First-principles data

[PET-OMat-S (machine-learned potential)] Co₂InZr in Fm3̄m: volume = 15.5 Å³ per atom
[rev-vdW-DF2] HgSe₂Zn in P2₁/m: density = 6.718 g/cm³, mean distance to the nearest neighbour = 2.474 Å, lattice constant a = 6.090 Å, lattice constant b = 4.087 Å, lattice constant c = 8.419 Å, β of the conventional cell = 90.45 °
[DFT (r2SCAN)] Co₉CuTiW in R3m (remark: doubtful): energy of formation = 0.06 eV per atom
[hybrid DFT (HSE06)] Ga2Al2As3Sb in R3m: theoretical smallest direct gap = 0.741 eV
[DFT (PBEsol)] LaNiNb2O7I in P4/mmm: energy of formation = -2.54 eV per atom
[DFT (r2SCAN)] wurtzite magnesium selenide in P6₃mc, -2.25% uniaxial strain along [11-20]: hole mass (harmonic mean over directions) = 0.717 m_e, energy relative to the unstrained cell = 2.149 meV/atom, uniaxial stress, positive in tension = -1.164 GPa
[HSEsol] In₄Sc in P2₁/m: density of states within about 0.2 eV of the Fermi level = 0.382 states/eV per atom
[PBEsol+SOC] FeCoNi in P3m1, on the lattice of RuCoNi: density of states within about 0.2 eV of the Fermi level = 1.228 states/eV per atom, largest spin moment on one atom = 2.549 μB, largest orbital moment on one atom, in size = 0.086 μB
[DFT (r2SCAN)] BaSbAs in P21/m, +0.5% uniaxial strain along [001]: volume = 32.9 Å³ per atom
[DFT (PBEsol)] Co₃Mn₂NiPt₂ in I4̄m2: density of states within about 0.2 eV of the Fermi level = 1.381 states/eV per atom, spin polarisation near the Fermi level = 30.59 %, largest spin moment on one atom = 2.614 μB
[DFT (PBEsol)] AuTa₃ in Cmmm, at 8 GPa: bulk modulus = 243 GPa
[DFT (PBEsol)] Cu3AlTe4 in I-42m, +2% uniaxial strain along [001]: theoretical band gap = 0.00 eV
[MACE-MPA-0 (machine-learned potential)] Al₆Co₂IrRh₂Ru in Pmm2, Pmm2 order with 17% unlike pairs: energy relative to the Pmm2 order with 33% unlike pairs = -1.746 meV/atom
[r2SCAN+D3(BJ)] Hf₂S₄Se₂Sn in P3m1, +0.75% biaxial strain in the (0001) plane: volume = 23.8 Å³ per atom
[hybrid DFT (HSE06)] GeTe₄Zr in Cmc2₁, at 1.5 GPa: theoretical band gap = 0.64 eV [measured: GeTe4Zr (Cmc21) at ambient pressure: band gap = 0.5 eV (photoresponse onset)]
[evGW0@r2SCAN] Cd₃Se₃Te₂Zn₂ in Cm, -1.5% uniaxial strain along [100]: theoretical smallest direct gap = 1.617 eV
[PBEsol+D3(BJ)] zinc blende beryllium sulfide: theoretical smallest direct gap = 5.534 eV
[DFT-LDA] TiPt3 in Pmmn, on the lattice of TiNi3: density of states within about 0.2 eV of the Fermi level = 0.380 states/eV per atom
[HISS] Ag₉NiTa₂ in P4/mmm (remark: doubtful): volume = 17.6 Å³ per atom
[DFT (PBEsol)] Hg₃MgSe₂Te₂ in Cmmm: volume = 24.9 Å³ per atom
[DFT-LDA] CoNi₄ in I4/mmm, on the lattice of RhNi4 (remark: doubtful): magnetocrystalline anisotropy (positive for an easy axis) = 0.006 meV/atom, magnetocrystalline anisotropy per volume (positive for an easy axis) = 0.091 MJ/m³ [measured: unstrained Co0.2Ni0.8 (alloy, Fm-3m): magnetic anisotropy constant = -0.0004 MJ/m³ (293 K, K1; composition in %)]
[hybrid DFT (HSE06)] Ag₂MnRh₅ in I4/mmm (remark: not the ground state): density of states within about 0.2 eV of the Fermi level = 0.642 states/eV per atom, spin polarisation near the Fermi level = 19.12 %, largest spin moment on one atom = 4.091 μB
[BLYP] Fe₄InTi₃ in P4/mmm (remark: doubtful: it includes the strain energy of another functional's geometry): energy of formation = -0.18 eV per atom
[PBE0@PBE] GaIn₃Se₄ in P3m1, -2.4% uniaxial strain along [11-20], other dimensions held: theoretical band gap = 1.89 eV